DFT results

| compound | symmetry | system | expt. | method | volume [Å³ per atom] |
|---|---|---|---|---|---|
| Mo6RuAl | Pm-3, no. 200 | - | - | PET-MAD-S 1.6 (machine-learned potential) | 15 |
| Cs2PoBrCl5 | I4mm, no. 107 | +1% biaxial strain in the (100) plane | - | DFT-LDA | 31 |
| molybdenum oxide tetrachloride | I4, no. 79 | - | - | DFT-LDA | 20 |
| ordered Cs2AgTa0.5Nb0.5Se4 | F222, no. 22 | - | - | DFT (r2SCAN) | 36 |
| Cd6ZnS7 | R3m, no. 160 | - | - | PET-OMat-S (machine-learned potential) | 25 |
| rocksalt calcium monotelluride | Fm-3m, no. 225 | at 1.5 GPa | CaTe (Fm-3m) at ambient pressure: volume = 31.93 Å³/atom (diffraction) | PET-OMat-S+D3(BJ) (machine-learned potential) | 30 |
| Co2Ir2Sb4TeSe3 | P1 | - | - | DFT (PBEsol) | 19 |
| D03 triiron silicide | - | -2.4% uniaxial strain along [110] | unstrained Fe3Si (Fm-3m): volume = 11.34 Å³/atom (diffraction) | r2SCAN+rVV10 | 11 |